FeCo2PdNi4 [P-4m2] by r2SCAN meta-GGA => magnetic moment per atom 1.2 μB/atom
Co2RhAl [P4/mmm] by HSE06 hybrid DFT => magnetic moment per atom 1.0 μB/atom
NiCu [Pm-3m] by DFT (PBEsol) => magnetic moment per atom 0.1 μB/atom
VPd3 [P63/mmc] by HISS => magnetic moment per atom 0.7 μB/atom
RuCo5Al4 [P4/mmm], at 5 GPa by PBEsol+SOC => magnetic moment per atom 0.2 μB/atom
NbCo2 [P63/mmc], -1% uniaxial strain along [0001] by HSE06 hybrid DFT => magnetic moment per atom 1.6 μB/atom
Ta3FePt [Cmme] by vdW-DF2 => magnetic moment per atom 0.3 μB/atom
SnMn4Se2Te3 [I-4m2] by mBEEF => magnetic moment per atom 2.0 μB/atom
Hf2CrMn [Fm-3m], -1% uniaxial strain along [111] by r²SCAN+SOC => magnetic moment per atom 0.7 μB/atom
Cr2AgSe4 [Fd-3m], spins parallel by r2SCAN meta-GGA => magnetic moment per atom 0.8 μB/atom
Cu3P2O8 [P-1] by DFT-LDA (remark: not the ground state) => magnetic moment per atom 0.1 μB/atom
WCoNi2Al4 [P4/mmm] by WC => magnetic moment per atom 0.1 μB/atom
Co2Ir2NiAg [Amm2] by r2SCAN meta-GGA => magnetic moment per atom 1.0 μB/atom
NaCrTe2 [P-3m1] by DFT (PBEsol) => magnetic moment per atom 0.8 μB/atom; vs experiment: saturation moment per atom = 0.65 μB (single crystal, in a saturating field, 2 K, SQUID magnetometry)
SrCu3Ge4O12 [Im-3], on the lattice of SrCu3Sn4O12 by vdW-DF2 => magnetic moment per atom 0.1 μB/atom
SrMnBi2 [I-4m2] by rVV10 => magnetic moment per atom 0.0 μB/atom
USbBi [P4/nmm], +1.2% biaxial strain in the (001) plane by SCAN+rVV10 => magnetic moment per atom 0.0 μB/atom
FeBr4 [I-42m] by r²SCAN+D3(BJ) => magnetic moment per atom 0.8 μB/atom
Ag5CoAl4 [P4/mmm], on the lattice of Ir5CoAl4 by BEEF-vdW => magnetic moment per atom 0.1 μB/atom
Mn2Fe3Co5 [P4/mmm] by AM05 => magnetic moment per atom 0.8 μB/atom
Mn2FeZnC [P4/mmm] by vdW-DF2 => magnetic moment per atom 1.2 μB/atom
Pt2NiGa [P4/mmm] by MS-B86bl => magnetic moment per atom 0.2 μB/atom
Ba2CoB2O6 [R-3m] by SCAN => magnetic moment per atom 0.3 μB/atom
cobalt sesquioxide (Co2O3) [Ia-3], on the lattice of Mn2O3 by OFR2 (remark: doubtful: the cell isn't fully relaxed) => magnetic moment per atom 0.6 μB/atom